Calculated properties

Calculations on GaGe2Sb [I-42d] (at 3 GPa) with DFT-HSE06 yield an atomic volume of 25.0 A^3/atom.
With DFT-PBEsol, we obtain for V4ZnCuC2 (vanadium zinc copper carbide) [P-6m2] an atomic volume of 11.4 A^3/atom.
Calculations on ScIn2AlN4 [R3m] with DFT (LDA) yield an atomic volume of 11.0 A^3/atom.
Calculations on NbCo2Ni intermetallic [P4/mmm] with DFT-PBEsol yield an atomic volume of 11.7 A^3/atom.
With DFT-HSE06, we obtain for CaAg2Ge2 (calcium silver germanide) [Fmmm] an atomic volume of 20.6 A^3/atom. In experiments on CaAg2Ge2 (I4/mmm), the volume is 20.49 Å³/atom (diffraction).
Calculations on InAl5P3Sb3 [P3m1] with MS1 yield an atomic volume of 25.7 A^3/atom.
Calculations on VTa2N3 (vanadium tantalum nitride) [R32] with PET-MAD-S 1.6 (machine-learned potential) yield an atomic volume of 10.2 A^3/atom.
Calculations on WMoPt2 [P4/mmm] with OFR2 yield an atomic volume of 15.1 A^3/atom.
With DFT-HSE06, we obtain for Hg2Zn2S3Te [P3m1] an atomic volume of 25.0 A^3/atom.
With PET-OMat-S (machine-learned potential), we obtain for Co5NiAl2 intermetallic [I4/mmm] an atomic volume of 11.4 A^3/atom.
With DFT-r2SCAN, we obtain for GeTa3C3Sn [Amm2] an atomic volume of 16.8 A^3/atom.
With DFT-r2SCAN, we obtain for Ti2Zr4N3 (titanium zirconium nitride) [Cm] an atomic volume of 14.7 A^3/atom.
With SOGGA, we obtain for KRbTlI3 [C2/c] an atomic volume of 43.7 A^3/atom.
With DFT-r2SCAN, we obtain for MoCo3Si4 [R3] an atomic volume of 11.8 A^3/atom.
Calculations on BaSrGa4O8 (barium strontium gallium oxide) [F-43m] with DFT-r2SCAN yield an atomic volume of 13.0 A^3/atom.
With r2SCAN+D3(BJ)-ATM, we obtain for In4Bi3SbS12 [Pm] an atomic volume of 23.9 A^3/atom.
Calculations on iron disilicide [Fmmm] with SevenNet-l3i5 (machine-learned potential) yield an atomic volume of 11.9 A^3/atom. Experiment gives FeSi2 (P4/mmm) a volume of 12.88 Å³/atom (diffraction).
With HSE06+D3, we obtain for carbon disulfide [Cmce] (at 6 GPa) an atomic volume of 19.0 A^3/atom.
With HSE12s, we obtain for HfMg2GeSe6 [R3] an atomic volume of 23.3 A^3/atom.
Calculations on PbGeSn2S3Se [Pm] with SOGGA yield an atomic volume of 23.7 A^3/atom.
With r2SCAN+SOC, we obtain for C54 titanium disilicide an atomic volume of 14.0 A^3/atom. Experimentally, it has a volume of 14.14 Å³/atom (diffraction).
With DFT-PBEsol, we obtain for Cs5AgCl4 (cesium silver chloride) [I4/mmm] (under uniaxial strain of -1.6% in the [001] direction) an atomic volume of 42.1 A^3/atom.
With rMS-RPBEl, we obtain for TiIrCo2 [P4/mmm] an atomic volume of 12.3 A^3/atom.
With r2SCAN-L, we obtain for Ga5N2As3 [R3m] an atomic volume of 18.1 A^3/atom.
Calculations on BaLaAu4 [Cmmm] with PET-OMat-S (machine-learned potential) yield an atomic volume of 27.2 A^3/atom.
With DFT-PBEsol, we obtain for SrRu2O6 (strontium ruthenium oxide) [P-31m] an atomic volume of 13.5 A^3/atom.
With DFT-r2SCAN, we obtain for Sr2CuZnO4 [P4/mmm] an atomic volume of 15.8 A^3/atom.
With PET-OMat-S (machine-learned potential), we obtain for Zr2AuGa intermetallic [I4/mmm] an atomic volume of 19.4 A^3/atom.
With DFT-PBEsol, we obtain for Sn3Ge8Pb [P3m1] (-2.25% (11-20) biaxial strain) an atomic volume of 26.4 A^3/atom.
With PBEsol+D3(BJ), we obtain for ZnAlAsS [R3m] (-3.6% biaxial strain in the (0001) plane) an atomic volume of 19.5 A^3/atom.
With DFT-HSE06, we obtain for VFe4AlSi2 (vanadium iron aluminum silicide) [R-3m] (-2.25% (10-10) biaxial strain) an atomic volume of 10.2 A^3/atom.
Calculations on Mg2GeS4 [I-42m] with DFT-r2SCAN yield an atomic volume of 24.1 A^3/atom.